Simulation summary

Crystal & Symmetry & System & Theory & Volume per atom [Å3/atom] & measured \\
\hline
beta-strontium disilicide & I4$_1$/amd & biaxial ε$_∥$ = +1.5%, (001) plane & DFT-PBE & 23.6 & unstrained SrSi2 (I41/amd): volume 22.63 Å³/atom (diffraction) \\
Mg4TeSe3 & R3m & -2% biaxial strain in the (0001) plane & DFT-PBE & 28.0 & - \\
Ge$_4$SiSn & Imm2 & biaxial ε$_∥$ = -2%, (001) plane & SevenNet-l3i5 (machine-learned potential) & 24.3 & - \\
tetragonal tungstic oxide & P4/nmm & biaxial ε$_∥$ = -0.75%, (001) plane & PET-OMat-S (machine-learned potential) & 14.2 & unstrained WO3 (P4/nmm): volume 13.83 Å³/atom (diffraction) \\